Computed values

According to r2SCAN meta-GGA, GdZnSi (space group P63/mmc) has a maximum local magnetic moment of 7.20 μB, a μ_0M_s of 1.46 T, an absolute spin polarisation at the Fermi level of 42 % and an energy advantage of parallel spin alignment over the best alternative arrangement of 20 meV per magnetic atom.
At the r2SCAN meta-GGA level, vanadium chromium silicide (VCr2Si6) (space group #21) shows a maximum local magnetic moment of 0.44 μB, a μ_0M_s of 0.11 T, an absolute spin polarisation at the Fermi level of 81 % and an energy advantage of parallel spin alignment over the best alternative arrangement of 4 meV per magnetic atom.
According to r²SCAN+rVV10, RuNaBrF5 (space group #2) has a maximum local magnetic moment of 1.51 μB, a μ_0M_s of 0.00 T and an energy advantage of parallel spin alignment over the best alternative arrangement of -30.8 meV per magnetic atom.
According to r²SCAN+U, ZnCo4O5 (space group P-4m2) has a maximum local magnetic moment of 2.45 μB, a μ_0M_s of 0.00 T and an energy advantage of parallel spin alignment over the best alternative arrangement of -81 meV per magnetic atom.
According to r2SCAN meta-GGA, FeO2H2F (space group #5) has a maximum local magnetic moment of 3.89 μB, a μ_0M_s of 0.00 T and an energy advantage of parallel spin alignment over the best alternative arrangement of -215 meV per magnetic atom.
At the r2SCAN meta-GGA level, cubic perovskite TcSrO3 shows a maximum local magnetic moment of 1.46 μB, a μ_0M_s of 0.00 T and an energy advantage of parallel spin alignment over the best alternative arrangement of -439.7 meV per magnetic atom. Experiment gives TcSrO3 (Pnma) an ordered moment of 2.13 μB (for Tc, at a low temperature).
At the r²SCAN+rVV10 level, cesium vanadium chloride (CsVCl3) (space group #221) shows a maximum local magnetic moment of 2.49 μB, a μ_0M_s of 0.00 T and an energy advantage of parallel spin alignment over the best alternative arrangement of -57 meV per magnetic atom. Experimentally, CsVCl3 (CsNiCl3 type, P63/mmc) has an ordered moment of 1.9 μB (single crystal, for V, extrapolated to 0 K).
At the DFT (PBE) level, potassium iron arsenide (KFe2As2) (space group #139) shows a maximum local magnetic moment of 2.08 μB, a μ_0M_s of 0.00 T, an absolute spin polarisation at the Fermi level of 0.0 % and an energy advantage of parallel spin alignment over the best alternative arrangement of -37 meV per magnetic atom.
At the r2SCAN meta-GGA level, MnP2O6 (space group #121) shows a maximum local magnetic moment of 4.06 μB, a μ_0M_s of 0.00 T and an energy advantage of parallel spin alignment over the best alternative arrangement of -2 meV per magnetic atom.
According to r2SCAN meta-GGA, rubidium iron molybdenum oxide (RbFeMo2O8) (space group #164) has a maximum local magnetic moment of 3.94 μB, a μ_0M_s of 0.00 T and an energy advantage of parallel spin alignment over the best alternative arrangement of -4 meV per magnetic atom. In experiments on RbFeMo2O8 (P-3), the ordered moment is 3.9 μB (for Fe, 2 K, neutron diffraction).
At the r2SCAN meta-GGA level, L10 AuFe shows a maximum local magnetic moment of 3.21 μB, a μ_0M_s of 1.21 T, an absolute spin polarisation at the Fermi level of 51 % and an energy advantage of parallel spin alignment over the best alternative arrangement of 47 meV per magnetic atom. Experimentally, AuFe (P4/mmm) has an ordered moment of 2.5 μB (film, for Fe).
At the r2SCAN meta-GGA level, β-NiO(OH) (space group C2/m) shows a maximum local magnetic moment of 1.61 μB, a μ_0M_s of 0.00 T and an energy advantage of parallel spin alignment over the best alternative arrangement of -6 meV per magnetic atom.
At the r²SCAN+rVV10 level, MoNbSe2I2 (space group #44) shows a maximum local magnetic moment of 0.41 μB, a μ_0M_s of 0.00 T and an energy advantage of parallel spin alignment over the best alternative arrangement of -1 meV per magnetic atom.
At the r²SCAN+rVV10 level, sodium tungsten chloride (Na2WCl6) (space group #14) shows a maximum local magnetic moment of 1.18 μB, a μ_0M_s of 0.00 T and an energy advantage of parallel spin alignment over the best alternative arrangement of -2 meV per magnetic atom.
At the DFT (PBE) level, Mn2RuP2 (space group P42/nmc) shows a maximum local magnetic moment of 2.36 μB, a μ_0M_s of 0.90 T, an absolute spin polarisation at the Fermi level of 5 % and an energy advantage of parallel spin alignment over the best alternative arrangement of 24 meV per magnetic atom.
At the r2SCAN meta-GGA level, Mn2Ca3As2F4 (space group #139) shows a maximum local magnetic moment of 3.79 μB, a μ_0M_s of 0.00 T and an energy advantage of parallel spin alignment over the best alternative arrangement of -534 meV per magnetic atom.
At the r²SCAN+U level, NaBe2CrO4 (space group R-3m) shows a maximum local magnetic moment of 2.37 μB, a μ_0M_s of 0.00 T and an energy advantage of parallel spin alignment over the best alternative arrangement of -83 meV per magnetic atom.
At the r2SCAN meta-GGA level, magnesium manganese silicide (MgMnSi) (space group #129) shows a maximum local magnetic moment of 3.30 μB, a μ_0M_s of 0.00 T, an absolute spin polarisation at the Fermi level of 0.0 % and an energy advantage of parallel spin alignment over the best alternative arrangement of -76 meV per magnetic atom.
At the r²SCAN+rVV10 level, Ba2CuWO6 (space group I4/mmm) shows a maximum local magnetic moment of 0.68 μB, a μ_0M_s of 0.00 T and an energy advantage of parallel spin alignment over the best alternative arrangement of -33 meV per magnetic atom.
According to r²SCAN+U, iron fluoride (FeF2) (space group #12) (remark: the magnetic order is undecided) has a maximum local magnetic moment of 3.47 μB, a μ_0M_s of 0.00 T and an energy advantage of parallel spin alignment over the best alternative arrangement of 0.0 meV per magnetic atom. As measured, FeF2 (P42/mnm) has an ordered moment of 4 μB (for Fe, 23 K). As measured, FeF2 (amorphous) has a saturation moment per atom of 1.3 μB (film, approximate; saturated at high field, below 21 K, magnetization).
According to r²SCAN+U, NiCs3GeO5 (space group #9) has a maximum local magnetic moment of 0.78 μB, a μ_0M_s of 0.00 T and an energy advantage of parallel spin alignment over the best alternative arrangement of -3 meV per magnetic atom.
According to r2SCAN meta-GGA, KCo2Te2 (space group Cmmm) has a maximum local magnetic moment of 2.03 μB, a μ_0M_s of 0.00 T and an energy advantage of parallel spin alignment over the best alternative arrangement of -41 meV per magnetic atom.
According to r2SCAN meta-GGA, intermetallic Ti3VNi3 (space group #187) has a maximum local magnetic moment of 1.72 μB, a μ_0M_s of 0.00 T, an absolute spin polarisation at the Fermi level of 0.0 % and an energy advantage of parallel spin alignment over the best alternative arrangement of -93 meV per magnetic atom.
At the r2SCAN meta-GGA level, sodium iridium oxide (Na9Ir2O9) (space group #2) shows a maximum local magnetic moment of 1.24 μB, a μ_0M_s of 0.00 T and an energy advantage of parallel spin alignment over the best alternative arrangement of -6 meV per magnetic atom.
At the r²SCAN+U+rVV10 level, MnFe2O2F4 (space group Pbcn) shows a maximum local magnetic moment of 4.23 μB, a μ_0M_s of 0.00 T and an energy advantage of parallel spin alignment over the best alternative arrangement of -173 meV per magnetic atom.
At the r²SCAN+U level, LiNiF4 (space group Cmm2) shows a maximum local magnetic moment of 1.69 μB, a μ_0M_s of 0.00 T and an energy advantage of parallel spin alignment over the best alternative arrangement of -22 meV per magnetic atom.
According to r2SCAN meta-GGA, intermetallic Sc2In (space group #194) has a maximum local magnetic moment of 0.42 μB, a μ_0M_s of 0.16 T and an absolute spin polarisation at the Fermi level of 81 %.
At the r²SCAN+rVV10 level, gadolinium magnesium antimonide (Gd2MgSb4) (space group #115) shows a maximum local magnetic moment of 7.11 μB, a μ_0M_s of 0.00 T, an absolute spin polarisation at the Fermi level of 0.0 % and an energy advantage of parallel spin alignment over the best alternative arrangement of -9 meV per magnetic atom.
At the r²SCAN+U+rVV10 level, ZnMoCl4 (space group C2/m) shows a maximum local magnetic moment of 2.55 μB, a μ_0M_s of 0.00 T and an energy advantage of parallel spin alignment over the best alternative arrangement of -520 meV per magnetic atom.
According to r²SCAN+U, barium cobalt oxide (BaCo2O4) (space group #82) has a maximum local magnetic moment of 2.82 μB, a μ_0M_s of 0.21 T, an absolute spin polarisation at the Fermi level of 100 % and an energy advantage of parallel spin alignment over the best alternative arrangement of -49 meV per magnetic atom.
According to DFT (PBE), chromium nickel arsenide (CrNiAs) (space group #129) has a maximum local magnetic moment of 2.62 μB, a μ_0M_s of 0.85 T, an absolute spin polarisation at the Fermi level of 24 % and an energy advantage of parallel spin alignment over the best alternative arrangement of 37.3 meV per magnetic atom. In experiments on CrNiAs (P-62m), the ordered moment is 1.25 μB (powder, for Cr, neutron diffraction) and the net moment is 0.37 μB/atom (at 4.2 K, from magnetisation, by an Arrott plot, on a polycrystal).
At the r2SCAN meta-GGA level, potassium rhodium oxide (K2RhO2) (space group #71) (remark: the magnetic order is undecided) shows a maximum local magnetic moment of 0.56 μB, a μ_0M_s of 0.14 T, an absolute spin polarisation at the Fermi level of 100 % and an energy advantage of parallel spin alignment over the best alternative arrangement of 1 meV per magnetic atom.